Simulation summary

compound & space group & system & theory & result & experiment \\
\hline
Ca15Ti16O48 & Pm & no spin & DFT-r2SCAN & formation energy per atom -3.4 eV/atom & - \\
AuIn$_{5}$Se$_{8}$ (gold indium selenide) & P-42m & - & r2SCANh & formation energy per atom -0.6 eV/atom & - \\
Sc$_{3}$SbTe$_{2}$(01-15) & R-3m & - & r2SCAN+rVV10 & specific surface energy 0.9 J/m² & - \\
θ-Ni$_{2}$Si & P6$_{3}$/mmc & - & DFT-r2SCAN & relative area of the {0001} form in the equilibrium morphology 4.6 % & - \\
PbF$_{2}$ (lead fluoride) & Fm-3m & - & DFT-HSE06 & computed band gap 5.7 eV & band gap 5.0 eV (cubic) \\
Ca2Rh3Sb & R-3m & - & DFT-PBEsol & bulk elastic modulus 122 GPa & - \\
Sr19In8N7 & Fm-3m & (111) surface & RPBE & RPBE E$_{ads}$(N$_{2}$, molecular) -0.40 eV & - \\
SrCu$_{2}$As$_{2}$ (strontium copper arsenide) & I4/mmm & - & DFT-r2SCAN & crystal density 6.38 g/cm³; ΔE vs. competing phases 11 meV per atom; cohesive energy per atom 3.66 eV/atom; DOS(E$_{F}$) 0.35 per eV per atom & - \\
PbTi$_{2}$O$_{6}$ (lead titanium oxide) & C2/m & - & DFT-r2SCAN & crystal density 6.10 g/cm³; ΔE vs. competing phases 17 meV per atom; cohesive energy per atom 5.77 eV/atom & - \\
Mn2Ir & Cmmm & - & DFT-r2SCAN & magnetization M 0.0 μB per atom & - \\
Cs$_{2}$HgTe (cesium mercury telluride) & Fm-3m & V$_{Hg}^{0}$ defect, Hg-rich & r2SCAN+rVV10 & ΔE$_{f}$ 0.0 eV & - \\
FeRh4Si2 & Pnma & - & DFT-r2SCAN & bulk elastic modulus 225 GPa & - \\
In$_{3}$GaP$_{4}$ (indium gallium phosphide) & P-43m & - & DFT-HSE06 & computed band gap 1.6 eV & In0.75Ga0.25P (P63mc): band gap 1.6 eV (nanostructure, 10 K, photoluminescence assigned to band-to-band emission) \\
CaFe2O4-type SrY$_{2}$O$_{4}$ & - & Rb$_{Sr}$ defect & r2SCAN, against HSE06's band edges & acceptor level above the VBM 0.72 eV; deepest defect level measured from the nearest band edge 0.72 eV & - \\
Sc$_{3}$ZrN$_{4}$ (scandium zirconium nitride) & Pm-3m & V$_{N}^{0}$ defect & DFT-r2SCAN & net magnetic moment of the vacancy supercell relative to the pristine supercell 0.00 μB & - \\
CdTi(BO$_{3}$)$_{2}$ & R-3 & - & DFT-r2SCAN & high-frequency dielectric constant ε$_{∞}$ (r2SCAN) 4.28 & - \\
Mg$_{3}$Hg$_{12}$VSe$_{16}$ (magnesium mercury vanadium selenide) & R3m & - & r2SCAN+rVV10 & formation energy per atom -0.5 eV/atom & - \\
MnB4 & Pnnm & (101) surface & DFT-r2SCAN & vacuum work function 4.9 eV & - \\
Ag$_{8}$Al$_{8}$OS$_{15}$ & C2 & - & DFT-r2SCAN & formation energy per atom -1.0 eV/atom & - \\
alacranite (As$_{8}$S$_{9}$) & P2/c & (120) face & r2SCAN+rVV10 & specific surface energy 0.2 J/m² & - \\
GeAs$_{4}$S$_{8}$(100) & F-43m & - & band alignment in G0W0 (on r2SCAN's bands) & G0W0 ionization potential 6.07 eV; electron affinity χ of the lowest-energy surface from G_0W_0 4.59 eV & - \\
SnGe$_{3}$O$_{8}$ & Immm & - & DFT-HSE06 & magnetization M 0.0 μB per atom & - \\
Mg-Au-Ga compound MgAu$_{2}$Ga & P6$_{3}$/mmc & (20-21) face & r2SCAN+rVV10 & specific surface energy 1.3 J/m² & - \\
Zr-V-W compound ZrVW & Imma & - & r2SCAN+rVV10 & average volume per atom 17 Å³ per atom & - \\